DFT results

Formula & Symmetry & observed & Functional & Formation energy per atom [eV/atom] \\
\hline
Ba$_2$Sr$_5$I$_{12}$ & P$\bar{3}$m1 & - & r2SCAN & -1.84 \\
RePN$_4$ & I$\bar{4}$ & - & r2SCAN+rVV10 & -0.05 \\
YScCl3 & C2/m & - & r2SCAN+rVV10 & -2.13 \\
ilmenite cadmium titanium oxide & - & formation enthalpy = -1231 kJ/mol (298 K, Barin's thermochemical tables) & vdW-DF-cx & -2.40 \\
KAg$_3$S$_2$ & P$\bar{3}$m1 & - & r2SCAN & -0.48 \\
alpha-SrSiO3 & C2/c & formation enthalpy = -1601 kJ/mol (298 K) & r2SCAN0 & -3.32 \\
Cs$_2$VCl$_5$ & P4/mmm & - & r2SCAN+U & -1.95 \\
Ca2SbI & R-3m & - & r2SCAN+rVV10 & -1.48 \\
YFeB$_4$ & Pbam & - & r2SCAN & -0.59 \\
germanium-III & - & - & PBE & 0.14 \\
CuNiCr$_4$S$_8$ & F$\bar{4}$3m & - & r2SCAN & -0.90 \\
LaY$_2$Ge$_6$ & Immm & - & r2SCAN & -0.67 \\
Mn$_2$IrP$_2$ & P4$_2$/nmc & - & r2SCAN & -0.58 \\
RbAgHgTe2 & P3m1 & - & HSEsol & -0.53 \\
LaOs2B2 & I4/mmm & - & r2SCAN & -0.43 \\
rubidium cyanate & Ama2 & - & r2SCAN+rVV10 & -1.11 \\
AgAuF$_9$ & P1 & - & PBE & -0.77 \\
barium zinc fluoride & I$\bar{4}$2m & - & HSE06 & -3.21 \\
Au$_2$MnAl & Cmmm & - & r2SCAN & -0.35 \\
yttrium orthoniobate & P2/c & - & r2SCAN & -3.46 \\
wurtzite magnesium telluride & P6$_3$mc & formation enthalpy = -208 kJ/mol (powder, tabulated experimental enthalpy) & HSEsol & -1.02 \\
ZnNiO$_2$ & P4/mmm & - & r2SCAN+U & -1.42 \\
demicheleite-(Cl) (bismuth sulfide chloride) & - & formation enthalpy = -0.7169 eV/atom (powder, 298 K, decomposition pressure measurements) & r2SCAN+D4 & -0.82 \\
BaPt$_5$ & P6/mmm & - & r2SCAN & -0.57 \\